Calculated properties

formula & space group & system & experiment & functional & remark & result \\
\hline
Ba$_2$SrCa$_3$As$_6$ & R32 & - & - & HSE06 & - & theoretical band-gap energy 0.51 eV \\
Ga$_3$AlAs$_3$N & Pmm2 & cell parameters taken from Ga$_3$AlP$_3$N & - & HSE06 & - & softest optical mode frequency at q = 0 (negative if unstable) 60.29 1/cm \\
CaCrO$_4$ & I4$_1$/amd & - & volume = 13.89 Å³/atom (diffraction) & LDA & - & V/N 12.9 Å³/atom \\
Y$_3$AgAl$_3$Ge$_2$ & P-62m & - & - & PET-MAD-S 1.6 (machine-learned potential) & - & formation energy -0.70 eV atom⁻¹ \\
HfTi$_3$CN & Amm2 & - & - & SOGGA & - & average DOS within approximately ±0.2 eV of the Fermi level 0.548 states/eV per atom \\
ZnCd$_4$S$_2$Se$_3$ & R3m & (0001)-plane biaxial strain: +2% & - & r²SCAN & - & strain energy E$_s$ 5.796 meV/atom; average in-plane stress (tensile positive) 1.741 GPa \\
BaLa & P-3m1 & - & - & PBEsol & without LO-TO splitting & maximum zone-center phonon frequency (no LO-TO splitting) 99 1/cm \\
Ta2WMo & Fm-3m & - & - & EAM (force field) & - & V/N 16.8 Å³/atom \\
Ti$_2$GeC & R-3m & - & - & SevenNet-0 (machine-learned potential) & - & V/N 13.6 Å³/atom \\
AgHg2InS4 & I-42m & +2% uniaxial strain along [001] & - & PBEsol & - & V/N 24.7 Å³/atom \\
L12 TiRh$_3$ & - & [001] axis strained uniaxially by +3% & unstrained TiRh3 (Pm-3m): volume = 13.96 Å³/atom (diffraction) & HSE06 & - & V/N 13.9 Å³/atom \\
NiB$_2$ & Pmmn & - & - & r²SCAN & - & softest optical mode frequency at q = 0 (negative if unstable) 148.1 1/cm \\
LiCd2InSe2S2 & Fmm2 & - & - & HSE06 & - & theoretical E$_g$^dir 2.292 eV \\
Ag2GeTe2O & Cmc21 & - & - & r²SCAN & doubtful: the gap is so narrow that the bands may be inverted & m$_h$* (harmonic average over directions) 0.562 m₀ \\
Ca$_2$RhAgN & P4/mmm & - & - & HSE06 & - & V/N 19.4 Å³/atom \\
Zr$_3$FeRh$_2$ & P4/mmm & - & - & PBEsol & - & magnetic moment 0.11 μ_B/atom \\
Hf$_2$Sn & I4/mmm & - & - & HSE12s & - & theoretical band-gap energy 0.00 eV \\
Hf3ScTi4As4 & I4mm & on the lattice of Hf3ScTi4P4 & - & r²SCAN & - & average DOS within approximately ±0.4 eV of the Fermi level 0.498 states/eV per atom \\
Sn$_7$Se$_2$Te$_5$ & C2/m & [100], [010] shear strain component = +4.5% & - & optB88-vdW & - & theoretical band-gap energy 0.00 eV \\
Mo$_2$BC & Amm2 & - & - & r²SCAN+rVV10 & - & average DOS within approximately ±0.2 eV of the Fermi level 0.465 states/eV per atom; Fermi velocity averaged over the Fermi surface 6.226 10⁵ m/s \\
InAlPSb & Pmm2 & -1% biaxial strain in the (001) plane & - & PBEsol+D3(BJ) & - & strain energy E$_s$ 1.464 meV/atom; average in-plane stress (tensile positive) -0.888 GPa \\
InAlS3 & R3m & - & - & vdW-DF2 & - & electron effective mass 0.19 m₀ \\
Ag2TlBiI4Br2 & P1 & - & - & r²SCAN+SOC & - & formation energy -0.62 eV atom⁻¹ \\
SrMgZn$_2$ & R-3m & - & - & r²SCAN & - & average DOS within approximately ±0.2 eV of the Fermi level 0.515 states/eV per atom; Fermi velocity averaged over the Fermi surface 5.862 10⁵ m/s; ħω_p (directional average) 5.213 eV; basal-plane Drude plasma energy ħω_p 5.803 eV; unscreened plasma frequency along c 3.763 eV; mean ρ$_0$ × λ over crystal directions 13.63 10⁻¹⁶ Ω m² \\